PdCd (space group Pnma)
functional: hybrid DFT (HSE06)
atomic volume: 17 Å^3/atom
expt.: PdCd (P4/mmm): volume = 16.64 Å³/atom (diffraction)

NbCoNiAl (space group F-43m), +1% strain applied along the [111] axis
functional: DFT (r2SCAN)
atomic volume: 13 Å^3/atom

Ti2Ni3 (space group C2/m)
functional: SevenNet-l3i5 (machine-learned potential)
atomic volume: 13 Å^3/atom

Al2B5N6P (space group R3m), -1.5% biaxial strain in the (0001) plane
functional: DFT (r2SCAN)
atomic volume: 8 Å^3/atom